DFT results

Formula & Symmetry & System & observed & Method & Remark & Result \\
\hline
Nb$_2$W$_2$As$_3$P$_5$ & Cm & -2% strain applied along the [010] axis & - & DFT-PBEsol & doubtful: the average over energy may be far from the value at the Fermi level itself, and can even change the other way & DOS within ~0.4 eV of E$_F$ 0.277 states/eV per atom \\
HfPtS4 & P2/m & +0.75% biaxial strain in the (100) plane & - & MS2 & - & harmonic average of the effective mass of holes over crystal directions 0.703 m_e \\
In4YAl3N8 & Cm & - & - & DFT (LDA) & - & m$_e$* 0.15 m_e \\
lanthanum scandate & P3m1 & at p = 2 GPa & LaScO3 (Pnma) at ambient pressure: volume = 13.31 Å³/atom (diffraction) & SevenNet-l3i5+D3(BJ) (machine-learned potential) & - & average volume per atom 13.6 A^3/atom \\
Mn3Co4 & R-3m & - & - & DFT-PBEsol & - & calculated band gap E$_g$ 0.00 eV \\
NbTiCSi & P4/mmm & - & - & LDA (VWN) & - & DOS within ~0.2 eV of E$_F$ 0.451 states/eV per atom; average electron speed at the Fermi level 4.742 10⁵ m/s \\
Cs3KRb2Cl3Br3 & Cmm2 & +2.4% biaxial strain in the (010) plane & - & DFT-r2SCAN & doubtful & harmonic average of the effective mass of holes over crystal directions 1.732 m_e \\
ScRuP & P$\bar{6}$2m & - & - & DFT-PBEsol & - & crystallographic density D$_x$ 6.718 g/cm^3; mean distance to the closest neighbouring atom 2.509 angstrom; lattice constant a 6.488 angstrom; cell length c 3.600 angstrom; average Ru-site bond length (12 nearest neighbors) 2.732 angstrom \\
Sn$_5$C$_3$Ge$_2$ & P3m1 & - & - & PET-MAD-S 1.6 (machine-learned potential) & - & elastic modulus C$_{44}$ 7.36 GPa; polycrystalline Poisson's ratio ν (Hill average) 0.321; longitudinal sound velocity v$_l$ (polycrystalline) 3.218 km s⁻¹; polycrystalline shear wave velocity 1.651 km s⁻¹; θ$_D$ from elastic constants 199.7 K \\
Cu3Au-type MnNi$_3$ & - & - & saturation moment per atom = 1.015 μB (ordered, annealed 3 weeks at 470 C, extrapolated to infinite field and 0 K, specific magnetization) & r²SCAN+rVV10 & - & net spin moment 1.37 μB/atom \\
ScInGa$_2$O$_6$ & R3 & -1.5% isotropic strain within the (0001) plane & - & DFT (LDA) & - & lattice constant a 5.097 angstrom; cell length c 13.83 angstrom; crystallographic density D$_x$ 6.325 g/cm^3; mean distance to the closest neighbouring atom 1.942 angstrom; shortest O nearest-neighbour distance 1.914 angstrom; maximum first-shell O–neighbour separation r$_{max}$ 2.223 angstrom \\
ZrO2 & Pca21 & -2% biaxial strain in the (001) plane & - & DFT-PBEsol & doubtful & m$_e$* 1.13 m_e \\
Ga3V3N8 & Pm & - & - & PET-OMat-S (machine-learned potential) & - & min. optical phonon freq. at Γ (imag. as negative) 62.84 cm^-1 \\
hafnium silicate & P4/mmm & fixed HfVO$_4$ cell & - & LAK & - & calculated smallest valence-to-conduction band gap at the same k-point 0.596 eV \\
Mo3ReS8 & P-6m2 & - & - & PBE+D3(BJ) & - & DOS within ~0.4 eV of E$_F$ 0.257 states/eV per atom \\
tin nitride & P31c & -1.2% strain applied along the [1$\bar{1}$00] axis & unstrained Sn3N4 (γ, spinel, Fd-3m): band gap = 1.55 eV & DFT-PBEsol & - & calculated smallest valence-to-conduction band gap at the same k-point 0.353 eV \\
pre-perovskite PbTiO3 & I4/m & - & volume = 14.65 Å³/atom (293 K, diffraction) & DFT-PBE & - & average volume per atom 15.3 A^3/atom \\
simple cubic Bi & Pm-3m & - & Bi (R-3m): volume = 35.39 Å³/atom (diffraction) & DFT-PBE & - & average volume per atom 35.2 A^3/atom \\
MgZnO$_2$ & Cmmm & input structure: orthorhombic Cmmm, polymorph 1 & - & DFT (LDA) & - & static dielectric constant ε$_0$ 6.8 \\
barium nitridoborate & P2$_1$2$_1$2$_1$ & +1.6% isotropic strain within the (001) plane & - & DFT-PBEsol & doubtful & m$_e$* 2.47 m_e \\
L12 TiNi$_3$ & - & - & TiNi3 (hexagonal, P63/mmc): formation enthalpy = -33.5 kcal/mol (298 K) & revPBE & - & E$_{form}$ -0.46 eV/atom \\
Ba$_3$RuTi$_2$O$_9$ & P4/mmm & - & - & SevenNet-0 (machine-learned potential) & without LO-TO splitting & highest phonon wavenumber at q = 0 (without LO–TO splitting) 585 cm^-1 \\
SrAl$_2$SnO$_6$ & I$\bar{4}$2m & - & - & DFT-r2SCAN & - & lattice constant a 5.282 angstrom; cell length c 7.402 angstrom; crystallographic density D$_x$ 5.730 g/cm^3; mean distance to the closest neighbouring atom 1.981 angstrom; shortest O nearest-neighbour distance 1.850 angstrom; maximum first-shell O–neighbour separation r$_{max}$ 2.099 angstrom \\
ZrSnO$_4$ & Cmmm & - & - & r²SCAN+rVV10 & without LO-TO splitting & highest phonon wavenumber at q = 0 (without LO–TO splitting) 779 cm^-1 \\